First-principles data

At the M11-L level, Pt6Ag2Zn (Fmmm) shows a density of states within about 0.2 eV of the Fermi level of 0.414 states/eV per atom.
At the PET-OMat-S (machine-learned potential) level, PtPd3Ni2Si3 (Amm2) shows a shear modulus (Hill average) of 56.89 GPa, a Young's modulus (Hill average) of 154.4 GPa, a Poisson's ratio (Hill average) of 0.357, a longitudinal speed of sound in a polycrystal of 5.100 km/s, a transverse speed of sound in a polycrystal of 2.406 km/s and an elastic Debye temperature of 339.1 K.
When unstrained YVO4 (I41/amd) is measured, the band gap is 3.8 eV. At the DD-RSH-CAM level, scheelite-type YVO4 (-4.5% axial strain in the [001] direction) shows a computed smallest direct gap of 5.728 eV.
According to r2SCAN+SOC, C5 Sn4 W1 (No. 156) has a computed band gap of 0.00 eV.
At the r2SCAN level, Ag1 I6 Na1 (No. 2) shows a volume of 44.7 Å³ per atom.
At the PET-MAD-S 1.6 (machine-learned potential) level, ordered Pt3Al0.5In0.5 (No. 123) (33% unlike-species pairs, P4/mmm ordering) shows a volume of 15.5 Å³ per atom.
According to r2SCAN, Ag1 Al1 F6 (No. 148) (uniaxial ε_[0001] = -3%, ε_⊥ = 0) (remark: doubtful: the average over energy may be far from the value at the Fermi level itself, and can even change the other way) has a density of states within about 0.2 eV of the Fermi level of 1.332 states/eV per atom.
According to PET-OMat-S (machine-learned potential), Ba5SrTi4O14 (Amm2) has a volume of 14.5 Å³ per atom.
At the PBEsol level, Nb2 O5 (No. 51) (under biaxial strain of -2% in the (001) plane) shows a hole mass (harmonic mean over directions) of 1.683 m_e, an energy relative to the unstrained cell of 14.71 meV/atom and a mean in-plane stress, positive in tension of -9.426 GPa.
According to PBEsol, Cu3 Mn1 Zn4 (No. 123) (under biaxial strain of +1.5% in the (100) plane) has a lattice constant c of 13.86 Å, a density of 8.344 g/cm³, a mean distance to the nearest neighbour of 2.573 Å, a shortest distance from Zn to its first shell of neighbours of 2.567 Å, a longest distance from Zn to its first shell of neighbours of 2.739 Å and a strain normal to the (100) plane of -1.476 %.
According to r2SCAN-L, Co1 Cu1 Ti1 (No. 107) (under biaxial strain of +2.4% in the (001) plane) has a density of states within about 0.2 eV of the Fermi level of 0.746 states/eV per atom, a mean Fermi velocity of 2.161 10⁵ m/s, a spin polarisation near the Fermi level of -41.64 % and a largest spin moment on one atom of 0.836 μB.
At the LDA level, AgInTe2 (P3m1) shows a mean Fermi velocity of 2.855 10⁵ m/s.
At the r2SCAN level, In1 Pb1 Sb1 (No. 186) (under biaxial strain of +3% in the (0001) plane) shows an energy relative to the unstrained cell of 9.910 meV/atom and a mean in-plane stress, positive in tension of 1.566 GPa.
At the MACE-MPA-0 (machine-learned potential) level, Co3 Pd1 Sc4 (No. 166) shows a bulk modulus of 118 GPa.
At the LDA level, OsSb6O12 (R-3) (remark: doubtful: it includes the strain energy of another functional's geometry) shows an energy of formation of -1.39 eV per atom.
According to r2SCAN+D3(BJ), Hf2 Sn3 Te10 (No. 164) (under biaxial strain of -1% in the (0001) plane) has a lattice constant a of 4.011 Å, a lattice constant c of 34.10 Å, a density of 6.953 g/cm³, a mean distance to the nearest neighbour of 2.909 Å, a shortest distance from Sn to its first shell of neighbours of 2.922 Å and a longest distance from Sn to its first shell of neighbours of 2.927 Å.
According to PET-MAD-S 1.6 (machine-learned potential), Mg2 Pb1 Te4 Zn1 (No. 6) (+0.5% axial strain in the [100] direction) has a volume of 34.4 Å³ per atom.
At the LDA level, C2 Hf1 Si1 (No. 186) shows a hole mass (harmonic mean over directions) of 1.044 m_e.
According to MS0, Ba1 O8 Se2 Tl2 (No. 166) has a mean electron mass of 0.57 electron masses.
Experiment gives unstrained BaNbO3 (Pm-3m) a volume of 13.18 Å³/atom (diffraction). At the SCAN+rVV10 level, cubic perovskite BaNbO3 (No. 221) (under biaxial strain of +1% in the (111) plane) shows a volume of 13.8 Å³ per atom.
According to rVV10, Pt2 Se10 Sn1 V2 (No. 8) has a lattice constant a of 22.57 Å, a lattice constant b of 3.733 Å, a lattice constant c of 8.550 Å, a density of 6.806 g/cm³, a mean distance to the nearest neighbour of 2.549 Å and a β of the conventional cell of 108.5 °.
According to MACE-MPA-0 (machine-learned potential), V4WRu (P4/mmm) has an elastic constant C44 of 87.69 GPa, a Poisson's ratio (Hill average) of 0.337, a longitudinal speed of sound in a polycrystal of 6.401 km/s, a transverse speed of sound in a polycrystal of 3.174 km/s and an elastic Debye temperature of 440.2 K.
According to TASK, Co1 Mo1 Ti1 Zr1 (No. 99) has a net moment of 0.16 μB per atom.
At the r2SCAN level, CaTiN2 (I41/amd) shows a reflectance at 589 nm of 36.36 %, a refractive index at 589 nm of 3.742, an extinction coefficient at 589 nm of 1.015, a refractive index at 193 nm of 1.612 and an extinction coefficient at 193 nm of 1.663.
According to HSE06+D3, Hf1 I2 O1 (No. 160) (at 1 GPa) has a change in volume of -3.641 %.
At the r2SCAN level, Co1 Ru1 (No. 51) (using the RuIr cell parameters) shows a mean distance to the nearest neighbour of 2.595 Å and a mean distance from the Co site to its 12 nearest neighbours of 2.700 Å.
As measured, ZnSe (F-43m) has a volume of 22.76 Å³/atom (diffraction). According to r2SCAN, zinc-blende ZnSe (No. 216) has a volume of 22.7 Å³ per atom.
According to PBEsol, Cs3ReH6 (Fm-3m) has an energy of formation of -0.06 eV per atom.
According to r2SCAN+D3(BJ), C1 Se2 (No. 62) (at 4 GPa) has a volume of 22.6 Å³ per atom.
At the PBEsol level, Co1 Cr4 Ir1 Si2 (No. 115) (remark: doubtful) shows a net moment of 0.25 μB per atom.
At the r2SCAN+D3(BJ) level, Zr3VC3N (R3m) shows a volume of 11.6 Å³ per atom.
According to MACE-MPA-0+D3(BJ) (machine-learned potential), beta-GaSe (-2% axial strain in the [11-20] direction) has an energy relative to the unstrained cell of 2.677 meV/atom and a uniaxial stress, positive in tension of -1.779 GPa.